| crystal | symmetry | system | experiment | method | remark | result |
|---|---|---|---|---|---|---|
| LiSr2AuO4 | P4/mmm | -1% (001) biaxial strain | - | HSE | doubtful: two programs disagree under PBEsol | conduction-band effective mass 0.35 m_0 |
| tetragonal barium tungstate | - | C2/c symmetry prior to optimization | bulk modulus = 57 GPa (scheelite, powder x-ray diffraction under pressure) | PET-OMAD-S (machine-learned potential) | doubtful: a label or description may not fit the structure that was computed | bulk modulus 61 GPa |